Calculated properties

tetragonal FePt6Ni (#123) was studied in PBEsol+SOC, where its density of electronic states g(E) within roughly 0.2 eV on either side of the Fermi level equals 1.165 states/eV per atom, its maximum site-projected spin moment equals 3.100 Bohr magnetons and its largest orbital moment magnitude on any atom equals 0.092 Bohr magnetons.

In experiments on InN (P63mc), a = 3.53, c = 5.7 Å (wurtzite, powder X-ray diffraction) and the density is 6.88 g/cm³ (hexagonal, 298 K). Within DFT-r2SCAN, wurtzite InN (P63mc) is found to have a unit-cell edge length a of 3.551 Å, a c-axis length of 5.728 Å, a crystal density of 6.839 g/cm³, an average nearest-neighbor distance ⟨dNN⟩ of 2.164 Å, a shortest In–X distance (X in the first shell) of 2.164 Å and a distance from In to its farthest first-shell neighbor of 2.173 Å.

Within DFT-PBEsol, GaAlSe2 (I4/mcm) is found to have a calculated energy band gap of 0.00 eV.

Within SCAN+rVV10, tetragonal BiAsS4 (#82) (remark: doubtful: it relaxed to a cell whose proportions differ from the given one's by over 8%) is found to have an electron effective mass m* of 0.62 m_e.

cubic MgLa3O (#221) was studied in DFT-PBEsol, where its cell volume per atom equals 25.7 A^3/atom.

monoclinic C2N2S4 (#14) was studied in N12 (remark: doubtful: it includes the strain energy of another functional's geometry), where its formation enthalpy equals 0.41 eV per atom.

Within SevenNet-0 (machine-learned potential), monoclinic Ba2Cu2Cd2S5 (#12) is found to have a shear modulus (VRH average) of 17.08 GPa, a Hill-averaged Young's modulus of 44.59 GPa, a polycrystalline Poisson's ratio ν (Hill average) of 0.306, a longitudinal sound velocity vl (polycrystalline) of 3.489 km s⁻¹, an aggregate shear-wave velocity VS of 1.846 km s⁻¹ and a Debye temperature from elastic wave velocities of 213.8 K.

Within DFT-HSE06, tetragonal MnFe5Tl4 (#123) (remark: doubtful: the cell isn't fully relaxed) is found to have a density of electronic states g(E) within roughly 0.2 eV on either side of the Fermi level of 0.432 states/eV per atom, a spin polarization ratio near the Fermi energy of -26.17 % and a maximum site-projected spin moment of 3.950 Bohr magnetons.

Within rev-vdW-DF2, trigonal CoPtPd2Si5 (#156) (+3% uniaxial strain along [0001], other dimensions held) is found to have a density of electronic states g(E) within roughly 0.2 eV on either side of the Fermi level of 0.378 states/eV per atom.

Within RPA@r²SCAN, rhombohedral Mg2ZrSiO6 (#146) is found to have a formation enthalpy of -3.13 eV per atom.

triclinic Sr3PbCu2O6 (#2) (P-1 order with 44% unlike pairs) was studied in SevenNet-l3i5 (machine-learned potential), where its formation enthalpy equals -1.78 eV per atom.

rhombohedral Ca3Fe2O6 (#167) was studied in MACE-MPA-0 (machine-learned potential), where its shear modulus (VRH average) equals 62.03 GPa, its Hill-averaged Young's modulus equals 158.2 GPa, its single-crystal elastic constant C11 equals 207.3 GPa, its single-crystal elastic constant C12 equals 85.37 GPa, its single-crystal elastic constant C13 equals 45.72 GPa and its single-crystal elastic constant C33 equals 288.5 GPa.

Within DFT-r2SCAN, LiIn7 (Fm-3m) is found to have a crystal density of 6.781 g/cm³, an average nearest-neighbor distance ⟨dNN⟩ of 3.274 Å, a unit-cell edge length a of 9.260 Å and a mean distance d_avg of the 12 nearest atoms from the Li site of 3.274 Å.

Within DFT-PBEsol, Y2WMoSn2C (Cm) is found to have a calculated energy band gap of 0.00 eV.

monoclinic Cu3BiTe4 (#12) was studied in PET-OMat-S (machine-learned potential), where its formation enthalpy equals -0.01 eV per atom.

trigonal InAl5P2As4 (#156) was studied in DFT-PBEsol, where its cell volume per atom equals 22.9 A^3/atom.

orthorhombic PtZn7Ni (#42) (on the lattice of PtZn7Ag) was studied in DFT-r2SCAN, where its calculated energy band gap equals 0.00 eV.

hexagonal SnZnS2 (#186) was studied in rev-vdW-DF2, where its electron effective mass m* equals 0.47 m_e.

orthorhombic WMoRuCu (#25) was studied in DFT-r2SCAN, where its density of electronic states g(E) within roughly 0.2 eV on either side of the Fermi level equals 0.709 states/eV per atom and its average band velocity magnitude at EF equals 4.169 10⁵ m/s.

orthorhombic Fe3Pd2Ni (#74) was studied in r²SCAN+rVV10, where its magnetic moment equals 1.76 μB per atom.

Within r²SCAN+D3(BJ), monoclinic PdNb2Se6 (#12) is found to have a cell volume per atom of 21.8 A^3/atom.

Within DFT (LDA), Ca2CdH6 (I4/mmm) is found to have a cell volume per atom of 10.5 A^3/atom.

Within mTASK, PdIn (Pm-3m) (+1.5% biaxial strain in the (111) plane) is found to have a density of electronic states g(E) within roughly 0.2 eV on either side of the Fermi level of 0.307 states/eV per atom and an average band velocity magnitude at EF of 11.51 10⁵ m/s.

rhombohedral C3Ge3Si2 (#160) was studied in DFT-r2SCAN, where its crystal density equals 4.374 g/cm³, its average nearest-neighbor distance ⟨dNN⟩ equals 1.986 Å, its unit-cell edge length a equals 3.481 Å, its c-axis length equals 33.66 Å and its mean distance d_avg of the 4 nearest atoms from the C site equals 2.027 Å.